Simulation summary

Sc3Ru2Au in P4/mmm, no. 123 was studied in r²SCAN, where its average volume per atom equals 17.2 Å³/atom. Within GGA-PBEsol, Sr2TaNO3 in Cmcm, no. 63 is found to have an average volume per atom of 14.6 Å³/atom. Within PBEsol+D3(BJ), Ca2AuBi in Immm is found to have an average volume per atom of 24.8 Å³/atom. Mo2Cr3Fe in R-3m, no. 166 (-3% [11-20] uniaxial strain) was studied in HSE, where its average volume per atom equals 12.3 Å³/atom. Experiment gives unstrained TiSi2 (Fddd) a volume of 14.14 Å³/atom (diffraction). C49 titanium disilicide (-1% equibiaxial strain in (100)) was studied in HSE, where its average volume per atom equals 13.8 Å³/atom. Within PBEsol+D3(BJ), SrGaAlTe4 in P4/nbm, no. 125 is found to have an average volume per atom of 29.9 Å³/atom. Within r2SCAN+rVV10+SOC, La4NiPt3Si4 in C2, no. 5 (pressurized to 1 GPa) is found to have an average volume per atom of 21.3 Å³/atom. Within r²SCAN, ordered Mg0.25Cd0.75S in P3m1, no. 156 is found to have an average volume per atom of 24.7 Å³/atom. CsK2TlCl4 in P2/m (+2.4% biaxial strain in the (001) plane) was studied in DFT-LDA, where its average volume per atom equals 31.4 Å³/atom. Within PET-OMAD-S (machine-learned potential), wurtzite-derived Mg2SbN3 in Cmc21 is found to have an average volume per atom of 13.6 Å³/atom. Within GGA-PBEsol, Ag2CdGeSeTe3 in Cm, no. 8 (+2% [100] uniaxial strain) is found to have an average volume per atom of 29.9 Å³/atom. Cu2MnSiSe4 in I-42m, no. 121 was studied in LC-ωPBE, where its average volume per atom equals 21.3 Å³/atom. HfTaMo2C4 in Cmmm, no. 65 was studied in MS0, where its average volume per atom equals 10.9 Å³/atom. Within r²SCAN, calcium thioaluminate in I422, no. 97 is found to have an average volume per atom of 22.0 Å³/atom. MgZn4S3Te2 in Imm2, no. 44 (+1% [100] uniaxial strain) was studied in r²SCAN, where its average volume per atom equals 23.8 Å³/atom. In the lab, unstrained ReO3 (Pm-3m) shows a volume of 13.02 Å³/atom (diffraction). cubic ReO3 in Pm-3m (+1% uniaxial strain along [111]) was studied in MS-B86bl, where its average volume per atom equals 13.6 Å³/atom. H5NCl2 in Imm2 was studied in rVV10, where its average volume per atom equals 13.7 Å³/atom. Within SevenNet-l3i5 (machine-learned potential), Mg2BiSbO6 in R-3, no. 148 is found to have an average volume per atom of 13.6 Å³/atom. Within GGA-PBEsol, MgRhCuSn in F-43m is found to have an average volume per atom of 15.5 Å³/atom. MoW2N6 in C222, no. 21 (pressurized to 0.5 GPa) was studied in GGA-PBEsol, where its average volume per atom equals 20.6 Å³/atom. Within HSE, Ca4ClF7 in Pm is found to have an average volume per atom of 15.9 Å³/atom. Within r²SCAN, BaSrAl4S4Se4 in C222, no. 21 is found to have an average volume per atom of 26.6 Å³/atom. When unstrained NbPd3 (I4/mmm) is measured, the volume is 14.90 Å³/atom (diffraction). D022 NbPd3 in I4/mmm (-1.5% biaxial strain in the (110) plane) was studied in r²SCAN, where its average volume per atom equals 15.0 Å³/atom. Ir2ZnGa in P4/mmm, no. 123 was studied in MACE-MPA-0 (machine-learned potential), where its average volume per atom equals 14.0 Å³/atom.